{"formula": "BiTeI", "sg": "P3m1", "xc": "rev-vdW-DF2", "remark": "without LO-TO splitting", "highest zone-center phonon frequency [cm-1]": 147, "experiment": "highest zone-centre phonon = 150 cm⁻¹ (trigonal layered ambient-pressure phase, single crystal, polarised Raman spectroscopy)"}
{"formula": "Fe2CoGa", "sg": "F-43m", "xc": "PET-OMATPES (a learned potential that was trained on r²SCAN), at its own relaxed structure and not DFT's", "volume [Å³/atom]": 12, "experiment": "Fe2CoGa (Fm-3m): volume = 11.99 Å³/atom (diffraction)"}
{"formula": "matlockite-type BaClF", "sg": "P4/nmm", "xc": "HSE06+D3", "bulk modulus [GPa]": 49, "experiment": "bulk modulus = 44 GPa (single crystal, 298 K, ultrasonic pulse echo and Brillouin scattering)"}
{"formula": "AlCl3", "sg": "C2/m", "xc": "HSE06", "formation energy [eV/atom]": -1.7, "experiment": "formation enthalpy = -704.2 kJ/mol, or -1.825 eV/atom (298.15 K)"}
{"formula": "α-MnMoO4", "xc": "HSE06", "volume [Å³/atom]": 14, "experiment": "volume = 14.23 Å³/atom (diffraction)"}
{"formula": "hexagonal CuSe", "xc": "PBE0", "formation energy [eV/atom]": -0.2, "experiment": "formation enthalpy = -39.6 kJ/mol (at 298 K, by calorimetry)"}
{"formula": "Cu3Au-type HfRh3", "xc": "r²SCAN+rVV10", "cohesive energy [eV per atom]": 6.82}
{"formula": "half-Heusler ErPdBi", "xc": "BLYP", "lattice constant a [Å]": 6.812, "experiment": "a = 6.595 Å (300 K, powder X-ray diffraction)"}
{"formula": "A15 V3Ge", "sg": "Pm-3n", "xc": "RPBE", "isotropic shear modulus [GPa]": 48.7, "isotropic Young's modulus [GPa]": 134, "isotropic Poisson's ratio": 0.372, "elastic constant C11 [GPa]": 240, "elastic constant C12 [GPa]": 141, "elastic constant C13 [GPa]": 141, "experiment": "C11 = 286.6 GPa (A15, single crystal, 77 K), C12 = 108.2 GPa (A15, single crystal, 298 K)"}
{"formula": "ZrPd", "sg": "Cmcm", "xc": "MS2", "lattice constant a [Å]": 3.337, "lattice constant b [Å]": 10.356, "lattice constant c [Å]": 4.349}
{"formula": "olivine-type BeAl2O4", "xc": "PBE0", "isotropic shear modulus [GPa]": 162, "isotropic Young's modulus [GPa]": 397, "isotropic Poisson's ratio": 0.222, "elastic constant C11 [GPa]": 445, "elastic constant C12 [GPa]": 128, "elastic constant C13 [GPa]": 112, "experiment": "shear modulus = 160 GPa (chrysoberyl, single crystal, 298 K, isotropic average), Young's modulus = 446 GPa, Poisson's ratio = 0.3"}
{"formula": "rocksalt EuO", "xc": "LAK", "longitudinal speed of sound [km/s]": 4.86, "transverse speed of sound [km/s]": 2.74, "Debye temperature [K]": 353, "experiment": "Debye temperature = 353 K"}
{"formula": "Cr2O3", "sg": "R-3c", "xc": "HSEsol", "elastic constant C33 [GPa]": 385, "elastic constant C44 [GPa]": 170, "elastic constant C66 [GPa]": 115, "experiment": "C33 = 362 GPa (eskolaite, 298 K), C44 = 159 GPa (single crystal)"}
{"formula": "CaPtO3", "sg": "Cmcm", "xc": "r2SCAN", "elastic constant C66 [GPa]": 92.8}
{"formula": "rutile CoF2", "xc": "HSE06", "isotropic shear modulus [GPa]": 30.8, "isotropic Young's modulus [GPa]": 84.4, "isotropic Poisson's ratio": 0.370, "elastic constant C11 [GPa]": 116, "elastic constant C12 [GPa]": 106, "elastic constant C13 [GPa]": 86.2, "experiment": "shear modulus = 37.71 GPa (rutile, 298 K, Hill average from single-crystal elastic constants, ultrasonic pulse), Poisson's ratio = 0.347 (rutile, 298 K, Hill average from single-crystal elastic constants, ultrasonic pulse)"}
{"formula": "ottemannite Sn2S3", "xc": "BLYP", "remark": "it relaxed far from the starting structure", "formation energy [eV/atom]": -0.4, "experiment": "formation enthalpy = -263.59 kJ/mol (298 K)"}
{"formula": "SbTeI", "sg": "C2/m", "case": "structure from r2SCAN with the rVV10 vdW correction", "xc": "an optimally tuned hybrid with spin-orbit coupling", "calculated band gap [eV]": 1.1, "experiment": "SbTeI (phase not stated): optical gap = 1.28 eV (in the basal plane, light polarised E perpendicular to c)"}
{"formula": "CeSi", "sg": "Pnma", "xc": "rev-vdW-DF2", "lattice constant a [Å]": 8.179, "lattice constant b [Å]": 3.873, "lattice constant c [Å]": 5.822, "experiment": "a = 8.3, b = 3.955, c = 5.952 Å (diffraction, on the paper's own axes)"}
{"formula": "CaTe2O5", "sg": "P21/c", "xc": "LDA", "formation energy [eV/atom]": -1.9}
{"formula": "cubic AlP", "xc": "r2SCAN", "cohesive energy [eV per atom]": 4.24, "experiment": "cohesive energy = 4.26 eV per atom"}
{"formula": "marcasite-type OsAs2", "case": "structure relaxed at the r²SCAN level", "xc": "G0W0 from HSE06", "calculated least direct gap [eV]": 1.39}
{"formula": "NaI", "sg": "Fm-3m", "xc": "PBE", "highest phonon at Γ with LO-TO splitting [cm⁻¹]": 163, "LO phonon at Γ [cm⁻¹]": 163, "experiment": "zone-centre LO phonon = 170 cm⁻¹ (rock-salt, neutron scattering)"}
{"formula": "AgI", "sg": "F-43m", "xc": "r2SCAN", "calculated band gap [eV]": 1.8, "experiment": "band gap = 2.8 eV (zincblende)"}
{"formula": "Cs2AgVS4", "sg": "Fddd", "xc": "HSE06+D3", "volume [Å³/atom]": 29, "experiment": "volume = 30.87 Å³/atom (diffraction)"}